{"formula": "magnesium orthosilicate (Mg2SiO4)", "sg": "Fd-3m", "case": "point defect In_Mg, 1 in 16", "xc": "r2SCAN", "calculated widest DOS gap near the Fermi level EF [eV]": 4.045, "calculated energy of the lowest unoccupied state relative to the highest occupied state [eV]": 0.079, "measured": "undoped Mg2SiO4 (forsterite, Pnma): band gap = 7.8 eV"}
{"formula": "montebrasite (LiHAlPO5)", "xc": "HSE06", "calculated widest DOS gap near the Fermi level EF [eV]": 7.931, "calculated energy of the lowest unoccupied state relative to the highest occupied state [eV]": 7.931}
{"formula": "wurtzite boron nitride", "xc": "LDA", "calculated widest DOS gap near the Fermi level EF [eV]": 4.959, "calculated energy of the lowest unoccupied state relative to the highest occupied state [eV]": 4.959, "measured": "BN (phase not stated): band gap = 6.0 eV (indirect)"}
{"formula": "LaLuTa2O8", "sg": "P2", "case": "Sn substituting for Ta (site 2 of 2), 1 in 4", "xc": "r2SCAN", "calculated widest DOS gap near the Fermi level EF [eV]": 4.246, "calculated energy of the lowest unoccupied state relative to the highest occupied state [eV]": 0.000}
{"formula": "BiInTe3", "sg": "P-1", "xc": "HSE06+D3(BJ)", "calculated widest DOS gap near the Fermi level EF [eV]": 0.779, "calculated energy of the lowest unoccupied state relative to the highest occupied state [eV]": 0.779}
{"formula": "Sc2In3AlN6", "sg": "Pmm2", "case": "P substituting for N (site 4 of 6), 1 in 12", "xc": "MVS", "calculated widest DOS gap near the Fermi level EF [eV]": 1.075, "calculated energy of the lowest unoccupied state relative to the highest occupied state [eV]": 1.075}
{"formula": "Hg2STe", "sg": "I-42d", "case": "point defect v_Te (q = 0), 32-atom cell", "xc": "r2SCAN", "calculated widest DOS gap near the Fermi level EF [eV]": 0.581, "calculated energy of the lowest unoccupied state relative to the highest occupied state [eV]": 0.581}
{"formula": "Ca4MgSe5", "sg": "R-3m", "case": "point defect O_i (q = 0), 30-atom cell", "xc": "DD-r2SCANH", "calculated widest DOS gap near the Fermi level EF [eV]": 3.532, "calculated energy of the lowest unoccupied state relative to the highest occupied state [eV]": 3.532}
{"formula": "GeSi5", "sg": "R3", "case": "neutral Ge-on-Si antisite (site 6 of 6), 48-atom cell", "xc": "HSE06", "calculated widest DOS gap near the Fermi level EF [eV]": 0.890, "calculated energy of the lowest unoccupied state relative to the highest occupied state [eV]": 0.890}
{"formula": "BaSrGa4O8", "sg": "Imm2", "case": "point defect v_O (q = 0) (site 1 of 3), 28-atom cell", "xc": "DD-PBE0", "calculated widest DOS gap near the Fermi level EF [eV]": 5.267, "calculated energy of the lowest unoccupied state relative to the highest occupied state [eV]": 5.267}
{"formula": "rutile lead dioxide", "case": "substitutional vanadium impurity at the lead site, 1 in 8", "xc": "HSE06", "calculated widest DOS gap near the Fermi level EF [eV]": 0.466, "calculated energy of the lowest unoccupied state relative to the highest occupied state [eV]": 0.000, "measured": "undoped PbO2 (β, P42/mnm): optical gap = 1.7 eV"}
{"formula": "KHBr2", "sg": "I4/mcm", "case": "point defect Se_Br, 1 in 16", "xc": "HSE12s", "calculated widest DOS gap near the Fermi level EF [eV]": 3.387, "calculated energy of the lowest unoccupied state relative to the highest occupied state [eV]": 1.521, "total spin moment ms of the cell [μB]": 1, "largest local spin magnetic moment μ_spin [μB]": 0.140}
{"formula": "Li2PbGeSe4", "sg": "I-42m", "xc": "r2SCAN", "calculated widest DOS gap near the Fermi level EF [eV]": 1.866, "calculated energy of the lowest unoccupied state relative to the highest occupied state [eV]": 1.866}
{"formula": "2H beta-gallium selenide", "case": "point defect B_Ga, 1 in 16", "xc": "DD-PBE0", "calculated widest DOS gap near the Fermi level EF [eV]": 1.718, "calculated energy of the lowest unoccupied state relative to the highest occupied state [eV]": 1.718, "measured": "undoped GaSe (P63/mmc): band gap = 2.0 eV"}
{"formula": "Cu2ZnSiS4", "sg": "Pmn21", "case": "Ta substituting for Cu, 12.5% Ta", "xc": "LDA", "remark": "doubtful: the moment doesn't fit the electron count, so bands are partly filled on this k-mesh", "calculated widest DOS gap near the Fermi level EF [eV]": 0.816, "calculated energy of the lowest unoccupied state relative to the highest occupied state [eV]": 0.000, "measured": "undoped Cu2ZnSiS4 (orthorhombic, wurtzite-derived, Pmn21): band gap = 3.04 eV"}
{"formula": "cubic calcium fluoride", "case": "point defect Cu_Ca, 1 in 16", "xc": "vdW-DF2", "calculated widest DOS gap near the Fermi level EF [eV]": 5.347, "calculated energy of the lowest unoccupied state relative to the highest occupied state [eV]": 0.000, "measured": "undoped CaF2 (fluorite, Fm-3m): band gap = 12.2 eV (low temperature)"}
{"formula": "Mg2Si2PAs3", "sg": "C2", "xc": "HSE06", "calculated widest DOS gap near the Fermi level EF [eV]": 1.864, "calculated energy of the lowest unoccupied state relative to the highest occupied state [eV]": 1.864}
{"formula": "Hg2Zn2Se3Te", "sg": "P-4m2", "case": "point defect Zn_Se (q = 0) (next to 4 Zn), 32-atom cell", "xc": "PBEsol", "remark": "doubtful", "calculated widest DOS gap near the Fermi level EF [eV]": 0.524}
{"formula": "In4P2AsSb", "sg": "I-4", "xc": "HSE06", "calculated widest DOS gap near the Fermi level EF [eV]": 0.791, "calculated energy of the lowest unoccupied state relative to the highest occupied state [eV]": 0.791}
{"formula": "MgTlF3", "sg": "Pm-3m", "case": "point defect Cu_i (q = 0), 40-atom cell", "xc": "HSE06", "calculated widest DOS gap near the Fermi level EF [eV]": 2.501, "calculated energy of the lowest unoccupied state relative to the highest occupied state [eV]": 0.000}
{"formula": "BiF3", "sg": "Pnma", "xc": "HISS", "calculated widest DOS gap near the Fermi level EF [eV]": 6.605, "calculated energy of the lowest unoccupied state relative to the highest occupied state [eV]": 6.605}
{"formula": "Ba2WO5", "sg": "Pnma", "case": "Ca substituting for Ba (site 1 of 2), 1 in 8", "xc": "r2SCAN", "calculated widest DOS gap near the Fermi level EF [eV]": 3.061, "calculated energy of the lowest unoccupied state relative to the highest occupied state [eV]": 3.061, "measured": "undoped Ba2WO5 (Pnma): band gap = 3.9 eV (powder, UV-vis diffuse reflectance)"}
{"formula": "elpasolite-type K2LiFeF6", "case": "point defect Li_i (q = 0), 30-atom cell", "xc": "PBEsol", "calculated widest DOS gap near the Fermi level EF [eV]": 1.403, "calculated energy of the lowest unoccupied state relative to the highest occupied state [eV]": 0.000}
{"formula": "Zn2SSe", "sg": "Pmm2", "case": "point defect Zn_S (q = 0) (site 1 of 3), 24-atom cell", "xc": "PBE0-1/3", "calculated widest DOS gap near the Fermi level EF [eV]": 1.922, "calculated energy of the lowest unoccupied state relative to the highest occupied state [eV]": 0.000}
{"formula": "Rh2O3(II)-type ferric oxide", "case": "point defect C_O (site 1 of 2), 1 in 24", "xc": "HSE06", "remark": "doubtful: the run may have ended in a false, metastable or unconverged electronic or spin state", "calculated widest DOS gap near the Fermi level EF [eV]": 1.431, "calculated energy of the lowest unoccupied state relative to the highest occupied state [eV]": 1.431, "total spin moment ms of the cell [μB]": 50, "measured": "undoped Fe2O3 (α): band gap = 2.2 eV (300 K, indirect)"}
{"formula": "Rb6HgS4", "sg": "P63mc", "case": "point defect N_S (8-fold site), 1 in 16", "xc": "HSE06", "calculated widest DOS gap near the Fermi level EF [eV]": 1.960, "calculated energy of the lowest unoccupied state relative to the highest occupied state [eV]": 1.960, "total spin moment ms of the cell [μB]": 1, "largest local spin magnetic moment μ_spin [μB]": 0.810}
{"formula": "SrCF", "sg": "C2/m", "case": "Si substituting for C, 1 in 8", "xc": "DD-r2SCANH", "calculated widest DOS gap near the Fermi level EF [eV]": 4.821, "calculated energy of the lowest unoccupied state relative to the highest occupied state [eV]": 4.821}
{"formula": "Sr2ZnNSb", "sg": "P21/m", "xc": "HLE17", "calculated widest DOS gap near the Fermi level EF [eV]": 1.079, "calculated energy of the lowest unoccupied state relative to the highest occupied state [eV]": 1.079}
{"formula": "Pt4S3Se4Te", "sg": "Cm", "case": "neutral Pt-on-S antisite (site 3 of 3), 24-atom cell", "xc": "HSE06", "calculated widest DOS gap near the Fermi level EF [eV]": 0.484, "calculated energy of the lowest unoccupied state relative to the highest occupied state [eV]": 0.484}
{"formula": "Na6Ca3Ge3Se2Br16", "sg": "P1", "case": "middle pair", "xc": "r2SCAN0", "calculated widest DOS gap near the Fermi level EF [eV]": 3.310, "calculated energy of the lowest unoccupied state relative to the highest occupied state [eV]": 3.310}
{"formula": "cubic barium stannate", "sg": "Pm-3m", "case": "point defect Mg_Sn, 1 in 8", "xc": "PBEsol", "remark": "doubtful: the moment doesn't fit the electron count, so bands are partly filled on this k-mesh", "calculated widest DOS gap near the Fermi level EF [eV]": 1.597, "calculated energy of the lowest unoccupied state relative to the highest occupied state [eV]": 0.000, "measured": "undoped BaSnO3 (perovskite, Pm-3m): band gap = 3.1 eV"}
{"formula": "vacancy-ordered double perovskite cesium tellurium bromide", "sg": "Fm-3m", "case": "point defect O_Br, 1 in 24", "xc": "HSE06", "calculated widest DOS gap near the Fermi level EF [eV]": 2.277, "calculated energy of the lowest unoccupied state relative to the highest occupied state [eV]": 0.000, "measured": "undoped Cs2TeBr6 (Fm-3m): optical gap = 2.68 eV (powder, UV-visible absorption)"}